Within HSE06@PBE, Cd6 S2 Se1 Te3 (Cm, monoclinic) is found to have a theoretical VBM–CBM gap of 1.2 eV.

a (010)-oriented Ge1 Si2 Sn1 surface (Fmm2, orthorhombic) (H-terminated 19.4 Å slab) was studied in hybrid DFT (HSE06), where its theoretical VBM–CBM gap equals 0.8 eV.

a (110)-oriented Al1 Bi1 Pt2 Zr2 surface (I-42d, tetragonal) (11.2 Å thin film) was studied in hybrid DFT (HSE06) (remark: doubtful: the gap is so narrow that the bands may be crossed or inverted), where its theoretical VBM–CBM gap equals 0.1 eV.

Within HISS, a (010)-oriented Hg1 S2 Zn1 surface (Cm, monoclinic) (7.9 Å thin film) is found to have a theoretical VBM–CBM gap of 2.7 eV.

Within hybrid DFT (HSE06), the (11-20) surface of V3PO7 (R3m) (8.0 Å film) is found to have a theoretical VBM–CBM gap of 2.4 eV.

Within DFT-PBEsol, Cd1 Mg2 O3 (Cc, monoclinic) is found to have a theoretical VBM–CBM gap of 1.7 eV.

Nb1 Ru3 Ta1 (Cmcm, orthorhombic) was studied in DFT (LDA), where its theoretical VBM–CBM gap equals 0.0 eV.

Within mBEEF, Au2 C1 Ti2 (R-3m, rhombohedral) is found to have a theoretical VBM–CBM gap of 0.0 eV.

a (010)-oriented Al1 As2 Ga3 N2 surface (Cm, monoclinic) (3.5 Å thin film) was studied in hybrid DFT (HSE06), where its theoretical VBM–CBM gap equals 3.1 eV.

Cu1 In1 Pd4 (C2/m, monoclinic) was studied in hybrid DFT (HSE06), where its theoretical VBM–CBM gap equals 0.0 eV.

a (100)-oriented Co1 Cu1 La1 P2 surface (I-4m2, tetragonal) (7.9 Å thin film) was studied in HSEsol, where its theoretical VBM–CBM gap equals 0.0 eV.

A (100) surface slab of Al1 Zn1 Zr2 (t_film ≈ 11 Å, surface ∥ parent {110}_tet, Tl replacing the outermost Al) was studied in HSE12s, where its theoretical VBM–CBM gap equals 0.0 eV.

Within SG4, a (110) film of MgIr8 (about 12 Å thick ({100} on the underlying cubic axes)) is found to have a theoretical VBM–CBM gap of 0.0 eV.

Within PBEsol+DMFT, In1 Ni4 Sn6 (I-42m, tetragonal) is found to have a theoretical VBM–CBM gap of 0.0 eV.

Hg3 S4 Zn1 (P6_3mc, hexagonal) was studied in vdW-DF2, where its theoretical VBM–CBM gap equals 0.0 eV.

a (100)-oriented Ba1 O3 Sr2 surface (Immm, orthorhombic) (9.2 Å thin film) was studied in DFT-PBEsol, where its theoretical VBM–CBM gap equals 1.6 eV.

A (100) surface slab of Al1 Ca1 Pt1 (approximately 7 Å thick, with Ga on the outermost Al sites) was studied in HISS+SOC, where its theoretical VBM–CBM gap equals 0.0 eV.

Within DFT (r2SCAN), TiV5Sn2O2 (Amm2) is found to have a theoretical VBM–CBM gap of 0.0 eV.

ScPd2Ga (P63/mmc) was studied in HSE12s, where its theoretical VBM–CBM gap equals 0.0 eV.

Within SCAN+rVV10, a (110)-oriented Co1 Cu1 In1 Nb1 surface (F-43m, cubic) (6.5 Å thin film) is found to have a theoretical VBM–CBM gap of 0.0 eV.

Within HSEsol, the (111) face of uranium trisilicide (USi3) (Pm-3m, cubic) (11.5 Å thin film) is found to have a theoretical VBM–CBM gap of 0.0 eV. Measurements on bulk USi3 (Pm-3m) find a band gap of 0 eV (a metal, no gap).

Within hybrid DFT (HSE06), KRbCo4Se4 (Cmmm) is found to have a theoretical VBM–CBM gap of 0.0 eV.

Within PBEsol+DMFT, a (100)-oriented Co1 Pd3 surface (I4/mmm, tetragonal) (3.8 Å thin film) is found to have a theoretical VBM–CBM gap of 0.0 eV.

Within HSE03, a (0001) film of MnIr2Al4 (about 13 Å thick (on the ordered crystal's own axes), with Sn for the outermost Al) is found to have a theoretical VBM–CBM gap of 0.0 eV.

dipotassium oxide (K2O) (P4_2/mnm, tetragonal) was studied in GW (G₀W₀@r2SCAN), where its theoretical VBM–CBM gap equals 1.8 eV.

Within DFT (r2SCAN), a (001)-oriented Ag1 As2 surface (P2_1/c, monoclinic) (11.6 Å thin film) (remark: doubtful: the gap is so narrow that the bands may be crossed or inverted) is found to have a theoretical VBM–CBM gap of 0.1 eV.

The (10-10) surface of PdRhSe3 (R-3) (3.7 Å film) was studied in optB88-vdW, where its theoretical VBM–CBM gap equals 0.2 eV.

Ba1 Ga4 Pd2 Rh1 (R-3m, rhombohedral) was studied in DFT (r2SCAN), where its theoretical VBM–CBM gap equals 0.0 eV.

The (010) surface of Sc2CoSi2 (C2/m) (5.9 Å film) was studied in DFT (LDA), where its theoretical VBM–CBM gap equals 0.0 eV.

Within hybrid DFT (HSE06), a (110)-oriented Ni2 Pd1 Zn3 surface (P4/mmm, tetragonal) (5.9 Å thin film) is found to have a theoretical VBM–CBM gap of 0.0 eV.

Within hybrid DFT (HSE06), As1 Cs2 F6 Rb1 (Fm-3m, cubic) is found to have a theoretical VBM–CBM gap of 5.7 eV.

Ca1 O8 Sr1 W2 (P2, monoclinic) was studied in DFT (r2SCAN), where its theoretical VBM–CBM gap equals 3.7 eV.